First-principles data

Ca2PtP (Amm2) was studied in DFT-LDA, where its average DOS within approximately ±0.2 eV of the Fermi level equals 0.600 states/eV per atom and its mean Fermi speed equals 2.871 10⁵ m/s.
Within r2SCAN+D3(BJ), orthorhombic Rh2B (Pnma) is found to have an E_form of -0.23 eV/atom.
A neutral Ga vacancy defect (Vac_{Ga}) in trigonal Ga2Ni2LaMg (P-3m1) (24 atoms per supercell, pure elements as reference) was studied in r²SCAN, where its E_f equals 2.38 eV.
The (0001) surface of NiGeO3 (R-3) (4.5 Å film) was studied in r2SCAN+rVV10, where its γ_surf equals 1.17 J m-2.
Within HLE16, the (11-20) surface plane of trigonal GaB2P2Sb (P3m1) (film 3.6 angstroms in thickness) is found to have an ionization potential of 6.54 eV.
rhombohedral CaSnO3 (calcium metastannate) (R-3) was studied in vdW-DF-C09, where its calculated widest gap in the density of states around EF equals 3.080 eV and its calculated energy separation between the highest filled and lowest empty states equals 3.080 eV. Experiment gives it a band gap of 4.4 eV (powder, optical absorption).
Co2Si (Pnma) was studied in r2SCAN+rVV10, where its average DOS within approximately ±0.4 eV of the Fermi level equals 0.665 states/eV per atom, its DOS spin polarization near EF equals -32.09 % and its highest spin magnetic moment among all atomic sites equals 1.076 Bohr magnetons.
orthorhombic Au3Ba6As2P (Immm) was studied in AM05 (remark: doubtful), where its directionally averaged hole effective mass (harmonic mean) equals 0.295 m₀.
orthorhombic MoTi3C3 (Cmcm) was studied in PET-OMAD-S (machine-learned potential), where its volume per atom equals 11.0 A^3/atom.
Within r2SCAN+D4, a neutral S vacancy defect (Vac_{S}) (next to 2 La, 1 Na and 3 Sr) in monoclinic LaSr2NaS4 (P2/m) (simulation box of 32 atoms) (remark: doubtful) is found to have a total spin magnetic moment of the cell of 0.115 Bohr magnetons and a highest spin magnetic moment among all atomic sites of 0.020 Bohr magnetons.
Ti-site Sn (Sn_{Ti}) in a sheet of TaZrTiSe6 (1 of 4 replaced) was studied in HSE, where its work function Φ equals 5.04 eV.
Within GGA-PBEsol, the (101) surface plane of tetragonal Mn4Cr3 (I4/mmm) (film 8.2 angstroms in thickness) is found to have a work function Φ of 4.39 eV.